boron nitride (BN) (P63/mmc) / DFT (LDA) / calculated smallest valence-to-conduction band gap at the same k-point 5.410 eV [measured: BN (hexagonal (h-BN), P63/mmc): smallest direct gap 6.4 eV (film, 300 K, photocurrent spectroscopy)]
CaAl2Si2-type BaMg2As2 (P-3m1) / HSE06@PBE / calculated smallest valence-to-conduction band gap at the same k-point 2.251 eV